BaTeO3 [P21/m] / r2SCANh / computed band gap 3.62 eV; vs lab value: optical gap 3.8 eV (from a Tauc plot for direct transitions, at an unstated temperature, by diffuse reflectance, on a powder)
MnZnSb₂O₇ [C2, #5] / DFT (PBE) / computed band gap 0.00 eV
Sn₂GeSi₅ [Cm, #8], uniaxial strain ∥ [001]: +2.4%, transverse dimensions constant / DFT (PBEsol) / avg. NN distance r_NN 2.462 Å / minimum distance from Sn to its nearest neighbors 2.571 Å / largest Sn–ligand distance in the first coordination shell 2.710 Å
Mo₄Mn₂C [Fd-3m, #227] / DFT (PBE) / maximum atom-resolved spin moment 1.410 μ_B